Computed values

With PBEsol, we obtain for a (100) slab of CoFe in Cmmm (5.6 Å slab) a work function of 4.25 eV.
With LAK, we obtain for a (001) slab of RuPtGeSi in P21 (14.8 Å slab) a work function of 4.35 eV.
Calculations on a (100) slab of LuNi2B2C in I4/mmm (6.9 Å slab) with PBE yield a work function of 4.28 eV.
With PBEsol, we obtain for a (100) film of ordered W0.5Mo0.5Si2 (thickness ≈ 8 Å, indexed as {001} in the underlying tetragonal cell, As substituted for the outermost Si) a work function of 4.79 eV.
With r²SCAN, we obtain for a (11-20) film of CoNiGeSi3 (thickness ≈ 8 Å) a work function of 5.02 eV.
With PBE, we obtain for a (11-20) slab of WSiC2 in P3m1 (9.3 Å slab) a work function of 4.54 eV.
Calculations on a (111) slab of CuRu3 in Pm-3m (6.5 Å slab) with PBE yield a work function of 5.00 eV.
With LDA, we obtain for the (11-20) surface of TiAl in P-6m2 (10.1 Å film) a work function of 3.66 eV.
With PBEsol, we obtain for a (110) slab of NbP in I41md (8.2 Å slab) a work function of 4.01 eV.
Calculations on a (10-10) slab of HfCoGa in P-62m (6.0 Å slab) with PBEsol yield a work function of 3.88 eV.
Calculations on a sheet of MoTe2 in P21/m (1 layer) with LDA yield a work function of 4.70 eV. When MoTe2 (1T' (monoclinic), P21/m) is measured, the work function is 4.5 eV (film, UPS).
With WC, we obtain for a (001) slab of HfTa2Si6 in C222 (13.3 Å slab) a work function of 4.07 eV.
Calculations on a (110) slab of fcc Ca in Fm-3m (17.4 Å slab) with PBEsol yield a work function of 2.86 eV. When Ca (Fm-3m) is measured, the work function is 2.87 eV.
With PBEsol, we obtain for substitutional Sb on the Hf site (SbHf) in a sheet of ordered Hf0.5Ti0.5Se2 (1/6 substitution) a work function of 5.53 eV.
Calculations on a (010) slab of CoNiGe2 in Pmn21 (5.3 Å slab) with LDA yield a work function of 4.67 eV.
With LDA, we obtain for a (100) slab of NbAs2 in C2/m (16.3 Å slab) a work function of 4.89 eV.
With PBE, we obtain for a (10-10) slab of δ-FeSe (13.3 Å slab) a work function of 5.08 eV. Measurements on FeSe (P4/nmm) find a work function of 5.05 eV (on the (001) face, by laser photoemission, on a cleaved crystal).
Calculations on a (010) slab of HfCoNiSi2 in C2/m (3.7 Å slab) with WC yield a work function of 4.62 eV.
Calculations on a (100) slab of IrPtGe2 in Pmn21 (9.1 Å slab) with PBEsol yield a work function of 4.90 eV.
Calculations on a (110) slab of AlCu in P4/mmm (7.9 Å slab) with RPBE+D3 yield a work function of 4.43 eV.
Calculations on the (110) surface of CeS in Fm-3m (9.9 Å film) with PBEsol yield a work function of 2.42 eV. Experiment gives CeS (phase not stated) a work function of 3.95 eV (1700 K, thermionic emission).
With LDA, we obtain for the (010) surface of TiNiGe in Pnma (7.4 Å film) a work function of 4.67 eV.
With PBEsol, we obtain for a (100) slab of Co2NiSi6 in I4/mmm (7.6 Å slab) a work function of 5.08 eV.
Calculations on a (110) slab of TiCoNiAl in P4mm (6.2 Å slab) with PBEsol yield a work function of 4.47 eV.